DFT results

According to DFT (PBEsol), rhombohedral GdAgS₂ (R3̄m, #166) has a mean atomic volume of 20.5 Å3/atom. In the lab, GdAgS2 (P21) shows a volume of 22.65 Å³/atom (diffraction).
At the TASK level, rhombohedral Ba₃Be₃As₂PH₃ (R3, #146) (+2.4% biaxial strain parallel to (101̄0), zero out-of-plane strain) shows a calculated bandgap energy of 2.40 eV.
At the SevenNet-0 (machine-learned potential) level, Cs2O (R-3m) shows a ΔHf of -1.02 eV atom⁻¹. As measured, Cs2O (hexagonal, R-3m) has a formation enthalpy of -346 kJ/mol (298 K).
At the GLLB-SC level, triclinic Mo₄S₆TeSe (P1, #1) shows a calculated bandgap energy of 1.26 eV.
According to DFT (r2SCAN), MnAl (Pm-3m) has a density of electronic states g(E) within roughly 0.2 eV on either side of the Fermi level of 0.515 states/eV per atom, a Fermi velocity averaged over the Fermi surface of 5.565 10⁵ m/s, a spin polarisation of the electronic states near the Fermi level of -39.41 % and a highest spin magnetic moment among all atomic sites of 3.275 μ_B. Experimentally, MnAl (τ, P4/mmm) has an ordered moment of 1.94 μB (for Mn).
At the DFT (r2SCAN) level, tetragonal Ba₂AlO₄ (I4/mmm, #139) shows a calculated bandgap energy of 0.00 eV.
At the r²SCAN+D3(BJ) level, tetragonal SrSnO3 (I4/mcm) (+3% biaxial strain in the (001) plane) shows a conduction-band effective mass of 0.28 m_0.
At the hybrid DFT (HSE06) level, trigonal Pb₅ZnS₃Te₃ (P3m1, #156) (constrained to the Pb₅CdS₃Te₃ lattice) shows a calculated bandgap energy of 1.08 eV.
At the DFT (r2SCAN) level, monoclinic ScCoTiSi₂ (C2/m, #12) ((100) biaxial strain, ε = +3%) shows an a-axis lattice constant of 9.470 Å, a lattice parameter b of 4.005 Å, a length of lattice vector c of 9.463 Å, a density of 4.483 g/cc, an average nearest-neighbour interatomic distance of 2.450 Å and a minimum first-shell coordination distance d_min of Co of 2.253 Å.
According to PET-OMAD-S (machine-learned potential), trigonal In₂Al₄P₃As₃ (P3m1, #156) has a lowest optical phonon frequency at Γ (imaginary shown as negative) of 33.66 1/cm.
At the r²SCAN+rVV10 level, Ni2Si (Pnma) (-0.75% biaxial strain in the (100) plane) shows a density of electronic states g(E) within roughly 0.4 eV on either side of the Fermi level of 0.380 states/eV per atom, a total energy per atom referenced to zero strain of 1.235 meV atom⁻¹ and an average of the two in-plane principal stresses (tension taken as positive) of -2.577 GPa.
According to hybrid DFT (HSE06), Cd3Be5Te8 (R3m) has a calculated bandgap energy of 2.01 eV.
According to vdW-DF-cx, Co7Sn (Fm-3m) has a density of electronic states g(E) within roughly 0.2 eV on either side of the Fermi level of 1.326 states/eV per atom, a spin polarisation of the electronic states near the Fermi level of -66.87 % and a highest spin magnetic moment among all atomic sites of 1.659 μ_B.
According to DD-RSH-CAM, trigonal MgMnF₆ (P312, #149) has a net magnetization of 0.38 μB/atom.
At the DFT (r2SCAN) level, Cu7PtAu (Imm2) (+0.8% biaxial strain in the (100) plane) shows a mean atomic volume of 12.8 Å3/atom.
According to DFT (PBEsol), orthorhombic NdRh₂Cd (Pmma, #51) has a ΔHf of -0.40 eV atom⁻¹.
At the MS-B86bl level, trigonal Be₃Hg₃SeTe₅ (P3m1, #156) shows a mean atomic volume of 27.9 Å3/atom.
At the HSE03 level, tetragonal MnPd₂Pt₉ (P4/mmm, #123) (remark: doubtful) shows a net magnetization of 0.78 μB/atom.
According to mBEEF, rhombohedral RaMoF₆ (R3̄m, #166) (+2% biaxial strain parallel to (112̄0), zero out-of-plane strain) has a net magnetization of 0.25 μB/atom.
According to GW (G₀W₀@r²SCAN), monoclinic WO3 (P21/c) (+1.5% shear strain between [010] and [001]) has a calculated bandgap energy of 2.84 eV. When WO3 (P21/c) is measured, the band gap is 2.7 eV (n-type).
At the hybrid DFT (HSE06) level, cubic Fr₂NiF₆ (Fm3̄m, #225) shows a calculated bandgap energy of 4.45 eV.
At the DFT (PBEsol) level, triclinic Cu₂InAlS₂Se₂ (P1, #1) (under 4.5 GPa) shows a conduction-band effective mass of 0.12 m_0.
According to DFT (r2SCAN), rhombohedral MgCd₂Hg₂S₅ (R3m, #160) (under 2 GPa) has a harmonic average of the effective mass of holes over crystal directions of 0.301 m_0.
According to revPBE0, rhombohedral MgPb₃S₃Se (R3m, #160) (+4.5% biaxial strain parallel to (0001), zero out-of-plane strain) has an absorption edge at α = 10 μm⁻¹ of 3.003 eV, a R at 589 nm of 30.38 %, a n(589 nm) of 3.455, an imaginary part of the refractive index at 589 nm of 0.044, a n(193 nm) of 1.055 and an imaginary part of the refractive index at 193 nm of 1.988.